Simulation summary

Q: What does HSE06 hybrid DFT give for hexagonal Al₄SiC₄ (uniaxial strain ∥ [11̄00]: +2%) (remark: without LO-TO splitting)?
A: The top zone-centre optical mode is 930 cm^-1.

Q: What does DFT (PBEsol) give for orthorhombic La₂SSe₂ (space group Immm, #71) (remark: doubtful)?
A: The m_h* (harmonic average over directions) is 0.483 m_0.

Task: estimate the DFT (PBEsol) result for rhombohedral B₅P₃AsSb (space group R3m, #160).
Answer: elastic stiffness constant C44 114.2 GPa, VRH Poisson's ratio 0.173, calculated Vickers hardness (empirical relation) 18.21 GPa, longitudinal sound velocity v_l (polycrystalline) 8.387 km/s, polycrystalline shear wave velocity 5.271 km/s and Debye temperature from elastic constants 732.0 K

Task: estimate the r2SCAN meta-GGA result for rhombohedral Ga₄AlN₄P (space group R3m, #160).
Answer: enthalpy of formation -0.6 eV per atom

Task: estimate the DFT (PBEsol) result for CaSiAs2 (space group I-42d).
Answer: enthalpy of formation -0.6 eV per atom

Task: estimate the r²SCAN+D3(BJ) result for monoclinic ordered Ba₀.₅Sr₁.₅MgAsP (space group Cm, #8) (remark: doubtful: it includes the strain energy of another functional's geometry).
Answer: enthalpy of mixing ΔH_mix from the Cm end members BaSr₃Mg₂As₄ and BaSr₃Mg₂P₄ -3.829 meV/atom

Q: What does MACE-MPA-0 (machine-learned potential) give for RhRu (space group Pm-3m)?
A: The atomic volume is 15 Å^3/atom.

Task: estimate the r2SCAN meta-GGA result for fluorite CeO₂ (+1.5% biaxial (111) strain at constant perpendicular cell length).
Answer: computed minimum direct energy gap 2.151 eV
In experiments on unstrained CeO2 (cubic fluorite, Fm-3m), the smallest direct gap is 3.27 eV (powder, UV-vis absorption).

Task: estimate the r2SCAN meta-GGA result for hexagonal HfN (space group P6₃/mmc, #194).
Answer: compression modulus 285 GPa
Experiment gives HfN (rock salt, Fm-3m) a bulk modulus of 306 GPa (from single-crystal elastic constants).

Task: estimate the WC result for orthorhombic Ca₂ThTe₄ (space group Cmmm, #65) (remark: doubtful).
Answer: electron effective mass m* 0.51 m_0

Task: estimate the HSE06 hybrid DFT result for hexagonal La₃CuSnSe₇ (space group P6₃, #173).
Answer: computed minimum direct energy gap 2.307 eV

Task: estimate the PET-OMat-S (machine-learned potential) result for hexagonal ordered Ba₀.₅Sr₀.₅ (space group P6̄m2, #187).
Answer: atomic volume 59 Å^3/atom

Q: What does rVV10 give for CoBa2I6 (space group C2/m)?
A: The VRH shear modulus G is 9.96 GPa, the modulus of elasticity (Hill average) is 26.02 GPa, the maximum local spin moment is 2.392 Bohr magnetons and the VRH Poisson's ratio is 0.306.

Q: What does DFT (PBEsol) give for MnP-type NiSi (space group Pnma, #62)?
A: The atomic volume is 12 Å^3/atom.
As measured, NiSi (Pnma) has a volume of 12.15 Å³/atom (diffraction).

Q: What does Stillinger-Weber (force field) give for rhombohedral Zn₃S₂Se (space group R3m, #160) ((0001) plane strained biaxially by +1.5%)?
A: The atomic volume is 21 Å^3/atom.

Q: What does DFT (PBEsol) give for cubic double perovskite Sr₂AlTaO₆ ((110) plane strained biaxially by +1%)?
A: The frequency of the lowest Γ-point optical mode (negative values denote imaginary frequencies) is -53.59 cm^-1, the direction-averaged optical dielectric constant is 4.385 and the directionally averaged long-wavelength refractive index is 2.094.

Task: estimate the RPA@r²SCAN result for tetragonal CaCdF₄ (space group P4/mmm, #123).
Answer: enthalpy of mixing ΔH_mix from the Fm3̄m end members CaF₂ and CdF₂ 7.624 meV/atom

Task: estimate the PET-OMAD-S (machine-learned potential) result for Bi2Pt (space group Fm-3m).
Answer: longitudinal sound velocity v_l (polycrystalline) 2.902 km/s, polycrystalline shear wave velocity 1.181 km/s and Debye temperature from elastic constants 134.3 K
When Bi2Pt (cubic beta phase, Pa-3) is measured, the Debye temperature is 199 K (single crystal, calorimetric, relaxation calorimetry).

Q: What does DFT (PBEsol) give for rhombohedral ordered In₀.₆Ga₀.₂Al₀.₂N (space group R3m, #160) (remark: without LO-TO splitting)?
A: The top zone-centre optical mode is 755 cm^-1.

Q: What does r2SCAN meta-GGA give for Rb2AuCuSe2 (space group C2/m)?
A: The frequency of the lowest Γ-point optical mode (negative values denote imaginary frequencies) is 25.76 cm^-1, the direction-averaged optical dielectric constant is 4.434 and the directionally averaged long-wavelength refractive index is 2.106.

Task: estimate the HSE06 hybrid DFT result for rhombohedral CdGeBr₆ (space group R3̄, #148).
Answer: computed energy gap 1.6 eV

Task: estimate the mBEEF result for triclinic HgTlAlSeTe₃ (space group P1, #1).
Answer: enthalpy of formation -0.4 eV per atom

Task: estimate the DFT-LDA result for cubic TiMnRhGe (space group F4̄3m, #216) ((001) plane strained biaxially by -1.6%).
Answer: atomic volume 12 Å^3/atom

Task: estimate the HSE06 hybrid DFT result for orthorhombic ordered CdSe₀.₂₅Te₀.₇₅ (space group Cmmm, #65).
Answer: frequency of the lowest Γ-point optical mode (negative values denote imaginary frequencies) -61.23 cm^-1

Task: estimate the r2SCAN meta-GGA result for rhombohedral AgBiO₂ (space group R3̄m, #166).
Answer: enthalpy of formation -0.8 eV per atom

Task: estimate the EAM (force field) result for orthorhombic TiAg (space group Pmma, #51) ((010) plane strained biaxially by -2.4%).
Answer: ΔE vs. the undeformed cell 10.93 meV/atom and average in-plane stress (tensile positive) -3.937 GPa

Task: estimate the AM05+SOC result for rhombohedral Ra₄BiP₃H₄ (space group R3m, #160).
Answer: computed energy gap 0.3 eV

Task: estimate the MACE-MPA-0 (machine-learned potential) result for tetragonal K₂SeO₄ (space group I4/mmm, #139).
Answer: elastic stiffness constant C44 14.30 GPa, VRH Poisson's ratio 0.208, longitudinal sound velocity v_l (polycrystalline) 4.587 km/s, polycrystalline shear wave velocity 2.787 km/s and Debye temperature from elastic constants 363.3 K

Task: estimate the DFT (PBEsol) result for rhombohedral AgAlS₂ (space group R3̄m, #166) (uniaxial strain ∥ [11̄00]: -3.6%) (remark: without LO-TO splitting).
Answer: top zone-centre optical mode 473 cm^-1

Task: estimate the MACE-MPA-0 (machine-learned potential) result for tetragonal RuRh₃Al₄ (space group P4/mmm, #123) (at the lattice parameters of RuCo₃Al₄).
Answer: frequency of the lowest Γ-point optical mode (negative values denote imaginary frequencies) 117.2 cm^-1

Task: estimate the r2SCAN meta-GGA result for monoclinic Pd₂AuIn₄ (space group C2/m, #12) (under +1.5% shear between [010] and [001]) (remark: doubtful: the k-mesh, or the interpolation on it, may be too coarse).
Answer: frequency of the lowest Γ-point optical mode (negative values denote imaginary frequencies) 62.42 cm^-1

Q: What does r2SCAN meta-GGA give for cubic CuBC₄N₄ (space group P4̄3m, #215) (-2.4% biaxial (001) strain at constant perpendicular cell length)?
A: The frequency of the lowest Γ-point optical mode (negative values denote imaginary frequencies) is 30.22 cm^-1, the direction-averaged optical dielectric constant is 3.235, the directionally averaged long-wavelength refractive index is 1.798 and the Δn (n_e − n_o) is 0.019.